How well do first-principles methods describe K3SmAs2S8 (C2/c)?

### Volume
| source | value | notes |
|---|---|---|
| PBE0 | 29.05 Å³/atom | calculated |
| rev-vdW-DF2 | 27.16 Å³/atom | calculated |
| AM05 | 28.93 Å³/atom | calculated |
| HSE06 | 29.1 Å³/atom | calculated |
| HSE06+D3 | 25.81 Å³/atom | calculated |
| vdW-DF3-opt2 | 26.75 Å³/atom | calculated |
| r2SCAN-L | 27.84 Å³/atom | calculated |
| LDA | 25.31 Å³/atom | calculated |
| r2SCAN+D3 | 26.89 Å³/atom | calculated |
| B3LYP | 30.94 Å³/atom | calculated |
| PBE | 29.57 Å³/atom | calculated |
| BLYP | 32.09 Å³/atom | calculated |
| revPBE+D3 | 26.42 Å³/atom | calculated |
| r2SCAN | 28.14 Å³/atom | calculated |
| expt. | 27.49 Å³/atom | 220 K, diffraction |